Simulation summary

1. tetragonal O10Sn3Sr4 (I4/mmm): r2SCAN50 calculated minimum vertical band gap 7.535 eV
2. orthorhombic CoHf4Ru3 (Pmmm): DFT-LDA (remark: doubtful) average volume per atom 15.7 Å³ per atom
3. Cu2HgPbS3Se (Cm): PET-OMAD-S (machine-learned potential) average volume per atom 22.4 Å³ per atom
4. tetragonal BaI2MgS2Sr (I4mm): HSE06 hybrid DFT lattice parameter a 4.957 Å, lattice parameter c 17.55 Å, density 4.369 g/cm3, average nearest-neighbor distance 2.873 Å
5. rhombohedral B3Fe2Os (R32): r2SCAN meta-GGA heat of formation -0.02 eV per atom
6. monoclinic HfReSe3Te (Pm): rVV10 calculated bandgap 0.00 eV
7. tetragonal CoNi5PdPt (P4/mmm): rSCAN magnetic moment 0.76 μB/atom
8. tetragonal CoCr4IrSi2 (P-4m2): DFT (PBEsol) (remark: doubtful) average volume per atom 11.6 Å³ per atom
9. trigonal As2B7InP6 (P3m1): GFN1-xTB (tight binding) average DOS within approximately ±0.4 eV of the Fermi level 0.118 states/eV per atom
10. Y4SeTe5 (C2/m), on the lattice of Y4STe5: r2SCAN meta-GGA average DOS within approximately ±0.2 eV of the Fermi level 0.103 states/eV per atom, polycrystalline shear modulus in the Voigt-Reuss-Hill approximation 21.68 GPa, E_Hill 54.68 GPa, Hill-averaged Poisson ratio 0.261, polycrystalline P-wave velocity 3.535 km/s, polycrystalline transverse sound velocity 2.010 km/s
11. tetragonal BiCuFe (P4/nmm), ε = +1.6% along [001], all other strain components zero: DFT (PBEsol) average nearest-neighbor distance 2.622 Å, shortest Cu–neighbor distance in the first coordination shell 2.526 Å, maximum distance from Cu to its first-shell neighbors 2.989 Å
12. Ti6AlSnC2 (Fm-3m): DFT (PBEsol) heat of formation -0.67 eV per atom
13. orthorhombic ordered CdSn0.5Si0.5As2 (Ama2): SCAN (remark: doubtful: it includes the strain energy of another functional's geometry) heat of formation -0.11 eV per atom
14. rhombohedral Ba2BrSb (R-3m): SevenNet-l3i5 (machine-learned potential) C44 16.49 GPa, Hill-averaged Poisson ratio 0.350, polycrystalline P-wave velocity 2.929 km/s, polycrystalline transverse sound velocity 1.408 km/s, θ_D from the mean sound velocity 136.4 K
15. trigonal BeCdHgSe3 (P3m1), constrained to the BeCdHgS3 lattice: LDA (VWN) calculated minimum vertical band gap 0.350 eV
16. MgIn2SiN4 (I-42m): HSE06 hybrid DFT calculated minimum vertical band gap 2.676 eV, directionally averaged hole effective mass (harmonic mean) 1.044 m_e
17. tetragonal thallium indium telluride (I4/mcm): DFT (PBEsol) average volume per atom 31.4 Å³ per atom [lab value: volume 32.28 Å³/atom (diffraction)]
18. Cs4CrGeBr12 (R-3m), +3% uniaxial strain along [0001], other dimensions held: N12 calculated bandgap 0.00 eV
19. monoclinic C12H6Se6 (C2/c): vdW-DF3-opt1 conduction-band effective mass 2.45 m_e
20. tetragonal Al2InZr (P4/mmm): vdW-DF2 (remark: without LO-TO splitting) highest Γ-point phonon frequency 251 cm^-1
21. orthorhombic N2NbV (Pmm2), uniaxial [010] strain of +1.5%: r2SCAN meta-GGA average DOS within approximately ±0.2 eV of the Fermi level 0.109 states/eV per atom, elastic strain energy 3.552 meV/atom, uniaxial stress (tension positive) 7.857 GPa
22. orthorhombic ordered K0.25Rb0.75LiTe (Fmm2): evGW0@r2SCAN calculated bandgap 3.87 eV
23. triclinic Cl6PtS2 (P-1), at 1 GPa: DFT (PBEsol) calculated bandgap 1.71 eV
24. tetragonal CuN2Na5 (I4/mmm): WC average DOS within approximately ±0.2 eV of the Fermi level 0.426 states/eV per atom